Calculated properties

Crystal; Space group; Case; Method; Remark; Result; experiment
vacancy-ordered double perovskite Cs2ZrCl6; -; -; DFT (r2SCAN); -; atomic volume 32.0 Å3/atom; volume = 31.50 Å³/atom (diffraction)
GeC3O8; C2; -; SevenNet-l3i5 (machine-learned potential); -; lowest optical phonon frequency at Γ (imaginary shown as negative) 106.9 cm⁻¹; -
W2SSe3; Pmn21; -0.75% biaxial strain in the (001) plane; PBE0@PBE; -; theoretical minimum direct band gap 2.239 eV; -
WMoN2; Cc; -3% biaxial strain parallel to (001); MACE-MPA-0 (machine-learned potential); doubtful; atomic volume 9.5 Å3/atom; -
TiTaAl6; Cmmm; -1.5% biaxial strain in the (010) plane; DFT-PBE; -; atomic volume 15.6 Å3/atom; -
Hf5S8Se2; P-3m1; -; PET-OMat-S+D3(BJ) (machine-learned potential); -; atomic volume 22.0 Å3/atom; -
PdAu6Cu2Sn3; P-3m1; at 6 gigapascals; DFT-PBEsol; -; density of states within about 0.4 eV of the Fermi energy 0.276 states/eV per atom; -
HgZn2Sn; F-43m; -; PET-OMat-S (machine-learned potential); -; atomic volume 21.8 Å3/atom; -
Mg2Sn3O8; P63mc; -; SevenNet-l3i5 (machine-learned potential); -; atomic volume 12.6 Å3/atom; -
ScInGa2O6; R3; +2% biaxial strain in the (0001) plane; DFT-PBE; -; strain component in the direction normal to (0001) -1.586 %; -
CsNaSe; F-43m; -; SCAN; -; heat of formation -1.06 eV atom⁻¹; -
MgAg4Cd2Sn; R-3m; -; MACE-MPA-0 (machine-learned potential); -; heat of formation -0.08 eV atom⁻¹; -
Sc2InAlN4; P2/m; -; SevenNet-l3i5 (machine-learned potential); -; atomic volume 11.3 Å3/atom; -
CsSrCl3; P1; -; DFT-PBE; -; heat of formation -2.35 eV atom⁻¹; -
MgZn2O3; Cm; +2.4% strain along the [100] axis, no transverse cell relaxation; DFT-PBE; doubtful: the differences between the cells may be largely numerical noise or rounding; CBM effective mass 0.23 m₀; -
TiO2; P3221; -; DFT (r2SCAN); -; CBM effective mass 1.21 m₀; TiO2 (anatase, I41/amd): electron mass = 1 m_e (approximate)